| compound | symmetry | case | theory | result | experimental value |
|---|---|---|---|---|---|
| GeTe3Y4 | R-3m, No. 166 | start: r²SCAN | G₀W₀@r2SCAN | inelastic lifetime τ of 2 eV electrons in the G0W0 approximation 4.2 fs; electron inelastic mean free path λ at 2 eV in the G0W0 approximation 1.5 nm; hot-hole lifetime at 2 eV (G0W0) 6.4 fs; G0W0 hole inelastic mean free path at 2 eV 1.62 nm; electron inelastic mean free path λ at 5 eV in the G0W0 approximation 0.7 nm | - |
| MnPd7 | Fm-3m | - | r2SCAN, with independent particles | optical constant k of the film at 193 nm 1.64; film RI at 193 nm 0.88 | - |
| Ag7Pd | Fm-3m, No. 225 | (100) surface plane | r2SCAN | E_surf 1.1 J/m^2 | - |
| AlNO2Zn2 | Cmc2_1, No. 36 | - | r2SCAN | volume per atom 11 Å^3/atom | - |
| GaGe3Pr4 | Pmm2, No. 25 | - | PBEsol | bulk modulus K 72 GPa | - |
| Sn3GeO8 | Immm | - | HSE06 | computed Eg 3.0 eV | - |
| NTaTi | P4/nmm, No. 129 | spin-orbit: if heavy | the Boltzmann equation for a metal (on r2SCAN's electron-phonon coupling, with PBEsol's spin-orbit correction) | phonon-limited electrical resistivity at room temperature 38.36 μΩ-cm; phonon-limited resistivity at room temperature along the most conductive direction (r2SCAN, with any spin-orbit correction) 30.98 μΩ-cm; resistivity along the most resistive direction divided by that along the least resistive (r²SCAN, any spin-orbit correction included) 2.37; electron mean free path λ at room temperature (r2SCAN, with any SOC correction) 5.1 nm; τ_Drude (300 K, r2SCAN, SOC-corrected where applicable) 11.4 fs; r2SCAN square-wire resistivity ρ (w = 8 nm, T = 300 K, any SOC correction included) 47.5 μΩ-cm | - |
| AlGaS3 | Cc, No. 9 | - | PBEsol, with HSE06's band energies | acoustic-mode share of the resistance to electron transport, to the nearest 5 percent 10 %; momentum relaxation time τm of electrons 22 fs; μn from full matrix elements, maximum over axes 120 cm²/(V s); magnitude of the thermoelectric power α for electron doping of 10¹⁸ cm⁻³ within that model 330 μV K⁻¹; DOS effective mass m*d of electrons with HSE06 band energies 0.36 m_0; weighted electron mobility μ(m*_DOS/me)^(3/2) 22 cm²/(V s) | - |
| CuHo2KSe4 | Cmcm, No. 63 | - | r2SCAN | bulk modulus K 50 GPa | - |
| InLuO3 | P6_3cm, No. 185 | - | r2SCAN+rVV10 | magnetic moment per atom 0.0 μB/atom | - |
| BeCd3S4 | P-43m, No. 215 | - | r2SCAN | volume per atom 22 Å^3/atom | - |
| L12 InZr3 | - | - | r2SCAN+rVV10 | volume per atom 22 Å^3/atom | volume = 22.18 Å³/atom (diffraction) |